Within HSE06, PbZrO4 [P-42_1m, No. 113] is found to have a calculated minimum vertical gap between the valence and conduction bands of 2.52 eV.

Bi3AsTe6 [R3m, No. 160] was studied in HSE06, where its calculated minimum vertical gap between the valence and conduction bands equals 0.68 eV.

RuSi2 [Cmce, No. 64] was studied in HSE06, where its calculated minimum vertical gap between the valence and conduction bands equals 1.14 eV and its calculated energy gap including spin-orbit interaction equals 1.12 eV.

aluminium tantalate [C2/m, No. 12] was studied in r²SCAN0, where its calculated minimum vertical gap between the valence and conduction bands equals 7.31 eV, its density equals 6.51 g/cm³ and its energy relative to competing phases equals 11 meV per atom. Experimentally, AlTaO4 (alumotantite, Pbcn) has a density of 7.47 g/cm³.

BiScO4 [P2/c, No. 13] was studied in HSE06, where its calculated minimum vertical gap between the valence and conduction bands equals 2.61 eV.

HfGeTe4 [Cmc2_1, No. 36] was studied in HSE06, where its calculated minimum vertical gap between the valence and conduction bands equals 0.74 eV.

Within HSE06, ordered Ga0.25Al0.75P [P-43m, No. 215] is found to have a calculated minimum vertical gap between the valence and conduction bands of 2.31 eV, a calculated energy gap including spin-orbit interaction of 2.28 eV, a density of 2.78 g/cm³ and an energy relative to competing phases of 3 meV per atom.

Within HSE06, BeHgSi2As4 [I-4, No. 82] is found to have a calculated minimum vertical gap between the valence and conduction bands of 1.85 eV.

BeAl2SiN4 [Pmn2_1, No. 31] was studied in HSE06, where its calculated minimum vertical gap between the valence and conduction bands equals 6.49 eV.

Zn2Si2As3P [C2, No. 5] was studied in HSE06, where its calculated minimum vertical gap between the valence and conduction bands equals 1.79 eV.

Within HSE06, Cu2MgGeTe3S [Cm, No. 8] is found to have a calculated minimum vertical gap between the valence and conduction bands of 1.11 eV and a calculated energy gap including spin-orbit interaction of 0.92 eV.

Within HSE06, BaSrSmSbO6 [F-43m, No. 216] (remark: 4f levels left out) is found to have a calculated minimum vertical gap between the valence and conduction bands of 5.45 eV.

Cs2SmF5 [Pnma, No. 62] was studied in HSE06 (remark: 4f levels left out), where its calculated minimum vertical gap between the valence and conduction bands equals 8.76 eV.

Cu2HgSnSe2S2 [C2] was studied in HSE06, where its calculated minimum vertical gap between the valence and conduction bands equals 0.59 eV, its density equals 5.98 g/cm³ and its energy relative to competing phases equals 4 meV per atom.

Within HSE06, AgGaSeS [Cc, No. 9] is found to have a calculated minimum vertical gap between the valence and conduction bands of 1.85 eV. Experimentally, AgGaSeS (alloy, I-42d) has a band gap of 2.33 eV (nanostructure, UV-vis absorption edge extrapolation).

Within HSE06, BiAlTeCl4 [I-4] is found to have a calculated minimum vertical gap between the valence and conduction bands of 2.87 eV and a calculated energy gap including spin-orbit interaction of 1.40 eV.

Within r²SCAN+U, Ca(VO)2(PO4)2 [Fdd2] is found to have a calculated minimum vertical gap between the valence and conduction bands of 1.69 eV.

ordered Hg0.8Cd0.2Se [I-4m2, No. 119] was studied in HSE06, where its calculated minimum vertical gap between the valence and conduction bands equals 0.09 eV.

Within HSE06, Ga2SiS [I-42d, No. 122] is found to have a calculated minimum vertical gap between the valence and conduction bands of 2.18 eV, a calculated energy gap including spin-orbit interaction of 2.07 eV, a density of 3.82 g/cm³ and an energy relative to competing phases of 60 meV per atom.

Within HSE06, α-antimony tritelluride is found to have a calculated minimum vertical gap between the valence and conduction bands of 0.43 eV.

Y4Zr3O12 [P-1, No. 2] was studied in r²SCAN0, where its calculated minimum vertical gap between the valence and conduction bands equals 7.14 eV, its density equals 5.49 g/cm³ and its energy relative to competing phases equals -12 meV per atom.

ZnTaO3 [P-1, No. 2] was studied in HSEsol, where its calculated minimum vertical gap between the valence and conduction bands equals 2.86 eV, its density equals 7.26 g/cm³ and its energy relative to competing phases equals 139 meV per atom.

Within HSE06, MnInAlS4 [I-4] is found to have a calculated minimum vertical gap between the valence and conduction bands of 3.28 eV.

Within HSE06, cobalticyanic acid [P-31m, No. 162] is found to have a calculated minimum vertical gap between the valence and conduction bands of 6.77 eV.

stannite CZGS [I-42m, No. 121] was studied in r²SCAN, where its calculated minimum vertical gap between the valence and conduction bands equals 0.71 eV. In experiments on it, the band gap is 2.25 eV (stannite, 300 K, direct).

BaSn2S3 [P2_1/m, No. 11] was studied in HSE06, where its calculated minimum vertical gap between the valence and conduction bands equals 1.85 eV.

zinc fluorogermanate [R-3, No. 148] was studied in HSE06, where its calculated minimum vertical gap between the valence and conduction bands equals 7.31 eV and its calculated energy gap including spin-orbit interaction equals 7.27 eV.

Sc6TeO12 [R-3] was studied in HSE06, where its calculated minimum vertical gap between the valence and conduction bands equals 5.57 eV, its calculated energy gap including spin-orbit interaction equals 5.58 eV, its density equals 4.55 g/cm³ and its energy relative to competing phases equals -15 meV per atom.

Within HSE06, tin(IV) selenide [P2_1/c, No. 14] is found to have a calculated minimum vertical gap between the valence and conduction bands of 2.33 eV. As measured, SnSe2 (P-3m1) has a smallest direct gap of 1.62 eV (optical measurement).

Hf2TiO6 [P4_2/mnm, No. 136] was studied in HSE06, where its calculated minimum vertical gap between the valence and conduction bands equals 4.38 eV.

Within HSE06, copper magnesium tin selenide [I-42m, No. 121] is found to have a calculated minimum vertical gap between the valence and conduction bands of 1.04 eV, a calculated energy gap including spin-orbit interaction of 0.97 eV, a density of 5.01 g/cm³ and an energy relative to competing phases of -4 meV per atom. As measured, it has a density of 5.197 g/cm³ (tetragonal, X-ray density).

Zn2GeSe4 [I-42m, No. 121] was studied in HSE06, where its calculated minimum vertical gap between the valence and conduction bands equals 2.55 eV, its calculated energy gap including spin-orbit interaction equals 2.42 eV, its density equals 4.93 g/cm³ and its energy relative to competing phases equals 20 meV per atom.